Ga2AlNAs2 (space group P3m1) by TPSS -> density of states within about 0.2 eV of the Fermi energy 0.101 states/eV per atom
BeGa2O4 (space group P21/m), (001) plane strained biaxially by +3.6% by GFN1-xTB (tight binding) -> energy relative to the unstrained structure 17.12 meV per atom, average in-plane stress (tensile positive) 6.268 GPa
ScCu2AlO4 (space group P-3m1) by GGA-PBEsol -> CBM effective mass 0.62 m0
Pd (palladium) (space group I4/mmm) by TPSS -> density of states within about 0.2 eV of the Fermi energy 1.491 states/eV per atom, avg. Fermi velocity vF 4.215 10⁵ m/s
LiInO2 (lithium indate) (space group I41/amd) by HSE06@PBE -> calculated band-gap energy 3.29 eV; vs experiment: band gap = 4.0 eV (tetragonal, powder, UV-vis diffuse reflectance)
ordered MoSe1.5Te0.5 (space group P3m1), -0.5% [11-20] uniaxial strain by GW (G0W0 from LDA) (remark: doubtful) -> calculated band-gap energy 0.72 eV; vs experiment: MoSe1.5Te0.5 (alloy, P63/mmc): optical gap = 1.42 eV (1 layer, photoluminescence peak)
L10 MnGa (space group P4/mmm) by GGA-PBEsol (remark: without LO-TO splitting) -> ω_max(Γ) 273 cm-1
β-trisilicon tetranitride, (10-10) plane strained biaxially by -1% by GGA-PBE -> direction-averaged hole mass mh (harmonic mean) 1.060 m0, energy relative to the unstrained structure 3.223 meV per atom, average in-plane stress (tensile positive) -4.795 GPa
NiSi2 (space group Fm-3m), -4.5% uniaxial strain along [001], other dimensions held by RPBE -> density of states within about 0.2 eV of the Fermi energy 0.292 states/eV per atom, avg. Fermi velocity vF 6.507 10⁵ m/s, energy relative to the unstrained structure 15.04 meV per atom, tension-positive uniaxial stress -8.350 GPa
Ta3WC2 (space group P-3m1), 25% unlike-species pairs, P-3m1 ordering by GGA-PBEsol -> formation energy -0.52 eV/atom
alpha-quartz SiO2 (space group P3221), +2% biaxial strain in the (0001) plane by BKS (force field) -> lowest ω_opt(Γ) (< 0 if imaginary) 158.5 cm-1
GeSSe, two-dimensional (2D) nanosheet, both in-plane lattice constants changed by -2% by HSE06+D3(BJ) (remark: doubtful) -> ionization potential (IP) 5.99 eV
MgSiO3 (space group Pbcn), -4.5% biaxial strain in the (010) plane, other dimensions held by rigid-ion Morse (force field) -> energy relative to the unstrained structure 44.66 meV per atom, average in-plane stress (tensile positive) -16.15 GPa
Sn2NTe (space group Pmm2) by SevenNet-l3i5 (machine-learned potential) -> formation energy 0.34 eV/atom
Nb5Mn4P4 (space group I4/m) by GGA-PBE -> largest single-site spin moment (m_max) 0.000 μB
NbSe2, sheet, on the lattice of MoSe2 by GGA-PBEsol -> vacuum work function 5.42 eV
Pb4Cr2O7 (space group Cmce) by PBE+U -> largest single-site spin moment (m_max) 2.900 μB
Tl2NiSnTe4 (space group I-42m) by PET-OMat-S (machine-learned potential) (remark: doubtful: it relaxed to a cell whose proportions differ from the given one's by over 8%) -> formation energy -0.15 eV/atom
K2Te (dipotassium telluride) (space group P63/mmc) by r2SCAN+rVV10 -> mean atomic volume 36.8 Å³/atom; vs experiment: K2Te (Fm-3m): volume = 46.50 Å³/atom (diffraction)
MnFe2Ga (space group I4/mmm) by GGA-PBEsol -> density of states within about 0.4 eV of the Fermi energy 0.846 states/eV per atom, largest single-site spin moment (m_max) 2.231 μB
Mg2AsI (space group R3m), -3% [11-20] uniaxial strain by HSE06@PBE -> calculated band-gap energy 1.37 eV
Li2GaPTe (space group P4/mmm) by PET-OMat-S (machine-learned potential) -> bulk modulus B 40 GPa
CePb2TaO6 (space group R3) by GGA-PBE -> mean distance to the closest neighbouring atom 2.140 angstrom, lattice parameter along the a axis 6.101 angstrom, cell length c 15.27 angstrom
YLuAl2O6 (space group P-3m1), (0001) plane strained biaxially by -1% by GGA-PBE -> lattice parameter along the a axis 3.384 angstrom, cell length c 11.60 angstrom, crystal density 5.973 g/cc, mean distance to the closest neighbouring atom 1.939 angstrom, minimum distance from O to its nearest neighbors 1.837 angstrom, largest O–ligand distance in the first coordination shell 1.954 angstrom